{"compound": "ordered Si0.5Ge0.25Sn0.25", "space_group": "Pmm2", "method": "DFT-LDA", "volume [Å³ per atom]": 23.7}
{"compound": "TaPtSi", "space_group": "Pnma", "system": "+0.75% biaxial strain in the (001) plane", "method": "r2SCAN+D3(BJ)-ATM+SOC", "volume [Å³ per atom]": 15.1}
{"compound": "C2H8FN4O4P", "space_group": "Cc", "system": "at 4.5 GPa", "method": "r2SCAN+D3(BJ)-ATM", "volume [Å³ per atom]": 7.8, "observed": "C2H8FN4O4P (Cc) at ambient pressure: volume = 9.40 Å³/atom (120 K, diffraction)"}
{"compound": "A15 V3Sn", "system": "-1.2% uniaxial strain along [111]", "method": "r2SCAN meta-GGA", "volume [Å³ per atom]": 15.0, "observed": "unstrained V3Sn (Pm-3n): volume = 15.23 Å³/atom (diffraction)"}
{"compound": "CoSe2", "space_group": "C2/m", "system": "at 3 GPa", "method": "r2SCAN meta-GGA", "volume [Å³ per atom]": 16.7, "observed": "CoSe2 (Pa-3) at ambient pressure: volume = 16.76 Å³/atom (diffraction)"}
{"compound": "Ge5C3", "space_group": "P-4m2", "method": "r2SCAN meta-GGA", "volume [Å³ per atom]": 15.0}
{"compound": "CaIn2Sb", "space_group": "P4/mmm", "method": "optPBE-vdW", "volume [Å³ per atom]": 28.4}
{"compound": "ScRuZn5", "space_group": "P4/mmm", "system": "-1.2% biaxial strain in the (001) plane", "method": "MACE-MPA-0 (machine-learned potential)", "remark": "doubtful: it relaxed to a cell whose proportions differ from the given one's by over 8%", "volume [Å³ per atom]": 17.2}
{"compound": "Y3GeS2", "space_group": "C2/c", "method": "r2SCAN meta-GGA", "volume [Å³ per atom]": 22.7}
{"compound": "Mg2Co2Si3", "space_group": "C2/m", "method": "r2SCAN meta-GGA", "volume [Å³ per atom]": 13.7}
{"compound": "Sc4PtAuAg6", "space_group": "I4mm", "method": "DFT (PBEsol)", "volume [Å³ per atom]": 17.8}
{"compound": "Cs2NaGaBr6", "space_group": "Fm-3m", "method": "r2SCAN meta-GGA", "volume [Å³ per atom]": 32.9}
{"compound": "Li4TiV3O8", "space_group": "P-1", "method": "PBE+U", "volume [Å³ per atom]": 9.4}
{"compound": "MnFe4Pd2Ni", "space_group": "P4/mmm", "system": "+2.4% uniaxial strain along [100]", "method": "PET-OMat-S (machine-learned potential)", "volume [Å³ per atom]": 12.6}
{"compound": "ErLa2O4Cl", "space_group": "P4/mmm", "method": "DFT (PBEsol)", "remark": "not the ground state", "volume [Å³ per atom]": 17.6}
{"compound": "MnTa3B4", "space_group": "Pmm2", "method": "MACE-MPA-0 (machine-learned potential)", "volume [Å³ per atom]": 10.6}
{"compound": "hexagonal Al4SiC4", "method": "PET-OMAD-S+D3(BJ) (machine-learned potential)", "volume [Å³ per atom]": 11.0, "observed": "volume = 11.20 Å³/atom (298 K, diffraction)"}
{"compound": "ordered NaIn0.5Ga0.5Te2", "space_group": "I-42m", "method": "SCAN+rVV10", "volume [Å³ per atom]": 35.4}
{"compound": "CaPbTeO6", "space_group": "P312", "method": "MACE-MPA-0 (machine-learned potential)", "volume [Å³ per atom]": 14.6}
{"compound": "GaB4As3PSb", "space_group": "P1", "system": "at 12 GPa", "method": "DFT (PBEsol)", "volume [Å³ per atom]": 14.2}
{"compound": "TiNiAl6", "space_group": "C2", "system": "-2.4% uniaxial strain along [100]", "method": "r2SCAN+rVV10", "volume [Å³ per atom]": 14.5}
{"compound": "C7H7ClO4", "space_group": "P-1", "system": "+4.5% biaxial strain in the (010) plane", "method": "HSE06+D3", "volume [Å³ per atom]": 10.8, "observed": "unstrained C7H7ClO4 (P-1): volume = 10.36 Å³/atom (120 K, diffraction)"}
{"compound": "C13H6F4O4Se", "space_group": "P212121", "method": "HSE06+D3(BJ)", "volume [Å³ per atom]": 11.3}
{"compound": "ordered CdSe0.5Te0.5", "space_group": "Pmmn", "method": "OFR2", "volume [Å³ per atom]": 24.8}
{"compound": "ordered ZrMo1.5W0.5O8", "space_group": "P1", "system": "+1% biaxial strain in the (001) plane", "method": "PET-OMAD-S (machine-learned potential)", "volume [Å³ per atom]": 13.1}
{"compound": "TiMoTaC3", "space_group": "P3m1", "method": "DFT (PBEsol)", "volume [Å³ per atom]": 10.3}
{"compound": "AlAgF6", "space_group": "R-3", "system": "-2% uniaxial strain along [0001]", "method": "AM05", "volume [Å³ per atom]": 11.9}
{"compound": "Ba4TiRu3O12", "space_group": "R-3m", "system": "at 5 GPa", "method": "r2SCAN meta-GGA", "volume [Å³ per atom]": 13.0}
{"compound": "Pd3Pt3Si8", "space_group": "P2/m", "method": "r2SCAN meta-GGA", "volume [Å³ per atom]": 15.9}
{"compound": "ScNbN2", "space_group": "P-6m2", "method": "DFT (PBEsol)", "volume [Å³ per atom]": 10.7}
{"compound": "cubic TiS2", "space_group": "Fd-3m", "system": "-1.6% uniaxial strain along [001]", "method": "WC", "volume [Å³ per atom]": 18.5, "observed": "unstrained TiS2 (C2/m): volume = 39.12 Å³/atom (diffraction)"}
{"compound": "K2LiScBr6", "space_group": "I4/m", "method": "PET-OMat-S+D3(BJ) (machine-learned potential)", "volume [Å³ per atom]": 28.8}